Computed values

PET-MAD-S 1.6 (machine-learned potential) run on cotunnite HfO₂ finished: cell volume per atom = 9.9 Å³/atom [expt.: HfO2 (P21/c): volume 11.53 Å³/atom (diffraction)]
DFT-PBEsol run on Al₂NiPt (space group Pm3̄m, #221) finished: cell volume per atom = 13.1 Å³/atom
DFT-PBEsol run on SnZnBa₂ (space group Imm2, #44) finished: cell volume per atom = 31.9 Å³/atom
DFT-HSE06 run on HfSi₅N₈ (space group I4̄, #82), +3% (001) biaxial strain finished: cell volume per atom = 10.6 Å³/atom